First-principles data

Task: estimate the PBEsol result for BrF₂K [R-3m, rhombohedral].
Answer: cell volume per atom 23.8 Å³/atom

Q: What does MACE-MPA-0+D3(BJ) (machine-learned potential) give for HfO₈TiZr₂ [Pm, monoclinic] ((001) in-plane biaxial strain of +2%)?
A: The cell volume per atom is 20.5 Å³/atom.

Task: estimate the LC-ωPBE result for Li₂Se₃Si [Cc, monoclinic].
Answer: cell volume per atom 22.3 Å³/atom

Task: estimate the vdW-DF2 result for AuC₂SbTi₄ [P-6m2, hexagonal].
Answer: cell volume per atom 15.6 Å³/atom

Task: estimate the SCAN+rVV10 result for Ge₃Ni₂Ta [P4/mmm, tetragonal].
Answer: cell volume per atom 13.9 Å³/atom

Task: estimate the r2SCAN result for zinc-blende GaN [F-43m, cubic] ((110) in-plane biaxial strain of +2.4%).
Answer: cell volume per atom 11.8 Å³/atom
As measured, unstrained GaN (P63mc) has a volume of 11.52 Å³/atom (diffraction).

Q: What does LDA give for Co₂NbRh [P4/mmm, tetragonal]?
A: The cell volume per atom is 12.2 Å³/atom.

Q: What does r2SCAN+SOC give for AsAu₂CuS₄ [I-42m, tetragonal]?
A: The cell volume per atom is 20.6 Å³/atom.

Task: estimate the HSE06 result for Al₅P₄Sb [Cm, monoclinic].
Answer: cell volume per atom 22.0 Å³/atom

Q: What does HSE06 give for GeNi₂ [P6₃/mmc, hexagonal] ((11-20) in-plane biaxial strain of +1%)?
A: The cell volume per atom is 11.6 Å³/atom.

Task: estimate the r2SCAN+D3(BJ) result for CdSe₅Zn₄ [R3m, rhombohedral] ((0001) in-plane biaxial strain of -2.25%).
Answer: cell volume per atom 22.8 Å³/atom

Task: estimate the rev-vdW-DF2 result for SeTaTe₃Zr [P3m1, trigonal] ((0001) in-plane biaxial strain of +1%).
Answer: cell volume per atom 28.3 Å³/atom